{"formula": "Ti2SiGe", "sg": "Pmmm", "xc": "PET-OMAD-S (machine-learned potential)", "remark": "without LO-TO splitting", "maximum zone-center phonon frequency (no LO-TO splitting) [1/cm]": 362}
{"formula": "B1 caesium fluoride", "xc": "DFT-r2SCAN", "remark": "without LO-TO splitting", "maximum zone-center phonon frequency (no LO-TO splitting) [1/cm]": 127, "lab value": "CsF (Fm-3m): highest zone-centre phonon 127 cm⁻¹ (film, far-infrared transmission)"}
{"formula": "Ti2NbCN2", "sg": "P3m1", "xc": "MACE-MPA-0 (machine-learned potential)", "remark": "without LO-TO splitting", "maximum zone-center phonon frequency (no LO-TO splitting) [1/cm]": 608}
{"formula": "LiPd2Sn", "sg": "Fm-3m", "xc": "DFT-PBE", "remark": "without LO-TO splitting", "maximum zone-center phonon frequency (no LO-TO splitting) [1/cm]": 340}
{"formula": "RbCuTe", "sg": "No. 129", "xc": "PBE+D3", "remark": "without LO-TO splitting", "maximum zone-center phonon frequency (no LO-TO splitting) [1/cm]": 131}
{"formula": "CrRh3", "sg": "No. 221", "xc": "MACE-MPA-0 (machine-learned potential)", "remark": "without LO-TO splitting", "maximum zone-center phonon frequency (no LO-TO splitting) [1/cm]": 204}
{"formula": "NaCuTe", "sg": "No. 129", "xc": "PBE+SOC", "remark": "without LO-TO splitting", "maximum zone-center phonon frequency (no LO-TO splitting) [1/cm]": 157}
{"formula": "B2 CoFe", "sg": "Pm-3m", "case": "+2% biaxial strain in the (001) plane, other dimensions held", "xc": "SevenNet-l3i5 (machine-learned potential)", "remark": "without LO-TO splitting", "maximum zone-center phonon frequency (no LO-TO splitting) [1/cm]": 162}
{"formula": "ordered W0.75Mo0.25O3", "sg": "No. 25", "case": "+1.6% biaxial strain parallel to (001), zero out-of-plane strain", "xc": "PET-MAD-S 1.6 (machine-learned potential)", "remark": "without LO-TO splitting", "maximum zone-center phonon frequency (no LO-TO splitting) [1/cm]": 943}
{"formula": "ordered Na2Al0.75In0.25Pb", "sg": "No. 187", "xc": "PET-MAD-S 1.6 (machine-learned potential)", "remark": "without LO-TO splitting", "maximum zone-center phonon frequency (no LO-TO splitting) [1/cm]": 188}
{"formula": "RuRhNi", "sg": "I4mm", "xc": "PET-OMat-S (machine-learned potential)", "remark": "without LO-TO splitting", "maximum zone-center phonon frequency (no LO-TO splitting) [1/cm]": 252}
{"formula": "KMgScN2", "sg": "No. 115", "case": "uniaxially strained by +1.6% along [001]", "xc": "PET-OMAD-S+D3(BJ) (machine-learned potential)", "remark": "without LO-TO splitting", "maximum zone-center phonon frequency (no LO-TO splitting) [1/cm]": 526}
{"formula": "ordered ZnSe0.5S0.5", "sg": "No. 115", "case": "(001) plane strained biaxially by +2%", "xc": "CHGNet 0.3.0 (machine-learned potential)", "remark": "without LO-TO splitting", "maximum zone-center phonon frequency (no LO-TO splitting) [1/cm]": 249}
{"formula": "Mg3Ag13", "sg": "No. 99", "xc": "PET-OMAD-S (machine-learned potential)", "remark": "without LO-TO splitting", "maximum zone-center phonon frequency (no LO-TO splitting) [1/cm]": 230}
{"formula": "GeSi3O8", "sg": "Immm", "case": "+3% biaxial strain in the (010) plane", "xc": "DFT-r2SCAN", "remark": "without LO-TO splitting", "maximum zone-center phonon frequency (no LO-TO splitting) [1/cm]": 889}
{"formula": "FeCoPdAu", "sg": "No. 47", "xc": "SevenNet-0 (machine-learned potential)", "remark": "without LO-TO splitting", "maximum zone-center phonon frequency (no LO-TO splitting) [1/cm]": 168}
{"formula": "CaBi2SnO6", "sg": "No. 148", "xc": "SevenNet-l3i5 (machine-learned potential)", "remark": "without LO-TO splitting", "maximum zone-center phonon frequency (no LO-TO splitting) [1/cm]": 586}
{"formula": "Hf3SnO8", "sg": "No. 115", "xc": "DFT-PBEsol", "remark": "without LO-TO splitting", "maximum zone-center phonon frequency (no LO-TO splitting) [1/cm]": 682}
{"formula": "ordered Si0.5Ge0.5", "sg": "No. 51", "case": "6 GPa", "xc": "Tersoff (force field)", "remark": "without LO-TO splitting", "maximum zone-center phonon frequency (no LO-TO splitting) [1/cm]": 557, "lab value": "Si0.5Ge0.5 (diamond-type random alloy, Fd-3m): highest zone-centre phonon 490 cm⁻¹ (film, 300 K, Raman scattering)"}
{"formula": "B2 TiRu", "sg": "Pm-3m", "case": "+1.6% biaxial strain in the (110) plane", "xc": "SevenNet-l3i5 (machine-learned potential)", "remark": "without LO-TO splitting", "maximum zone-center phonon frequency (no LO-TO splitting) [1/cm]": 163}
{"formula": "elemental silicon-XII", "case": "uniaxial [0001] strain of +1%, laterally clamped", "xc": "DFT-r2SCAN", "remark": "without LO-TO splitting", "maximum zone-center phonon frequency (no LO-TO splitting) [1/cm]": 473, "lab value": "unstrained Si (Fd-3m): highest zone-centre phonon 520 cm⁻¹ (Raman scattering)"}
{"formula": "marcasite-type iron diselenide", "case": "uniaxially strained by +1.5% along [001]", "xc": "DFT (LDA)", "remark": "doubtful; without LO-TO splitting", "maximum zone-center phonon frequency (no LO-TO splitting) [1/cm]": 327}
{"formula": "TaTiN2", "sg": "Imm2", "xc": "PET-OMat-S (machine-learned potential)", "remark": "without LO-TO splitting", "maximum zone-center phonon frequency (no LO-TO splitting) [1/cm]": 595}
{"formula": "TaNbSe5", "sg": "No. 31", "xc": "MACE-MPA-0+D3(BJ) (machine-learned potential)", "remark": "without LO-TO splitting", "maximum zone-center phonon frequency (no LO-TO splitting) [1/cm]": 359}
{"formula": "SrAl2ZrO6", "sg": "P4/mmm", "xc": "SevenNet-l3i5 (machine-learned potential)", "remark": "without LO-TO splitting", "maximum zone-center phonon frequency (no LO-TO splitting) [1/cm]": 874}
{"formula": "Ge3TiO8", "sg": "No. 10", "case": "same cell size and shape as Ge3SiO8", "xc": "DFT-PBEsol", "remark": "without LO-TO splitting", "maximum zone-center phonon frequency (no LO-TO splitting) [1/cm]": 904}
{"formula": "MoCu", "sg": "No. 123", "xc": "DFT (LDA)", "remark": "without LO-TO splitting", "maximum zone-center phonon frequency (no LO-TO splitting) [1/cm]": 263}
{"formula": "ordered In0.25Ga0.75Se", "sg": "No. 156", "case": "(0001) plane strained biaxially by -1.5%", "xc": "PBE+D3(BJ)", "remark": "without LO-TO splitting", "maximum zone-center phonon frequency (no LO-TO splitting) [1/cm]": 303}
{"formula": "tetragonal strontium titanium trioxide", "sg": "No. 140", "case": "uniaxially strained by -1% along [001]", "xc": "PET-OMat-S (machine-learned potential)", "remark": "without LO-TO splitting", "maximum zone-center phonon frequency (no LO-TO splitting) [1/cm]": 801, "lab value": "unstrained SrTiO3 (cubic perovskite, Pm-3m): highest zone-centre phonon 546.1 cm⁻¹ (single crystal, 300 K, FTIR reflectivity)"}
{"formula": "PbSi5Ge6", "sg": "No. 156", "xc": "PET-MAD-S 1.6 (machine-learned potential)", "remark": "without LO-TO splitting", "maximum zone-center phonon frequency (no LO-TO splitting) [1/cm]": 401}
{"formula": "titanium(IV) oxide", "sg": "No. 227", "xc": "DFT-PBE", "remark": "without LO-TO splitting", "maximum zone-center phonon frequency (no LO-TO splitting) [1/cm]": 969, "lab value": "TiO2 (rutile, P42/mnm): highest zone-centre phonon 826 cm⁻¹ (single crystal, B2g mode)"}
{"formula": "InGa2NAs2", "sg": "No. 156", "xc": "PET-OMAD-S (machine-learned potential)", "remark": "without LO-TO splitting", "maximum zone-center phonon frequency (no LO-TO splitting) [1/cm]": 552}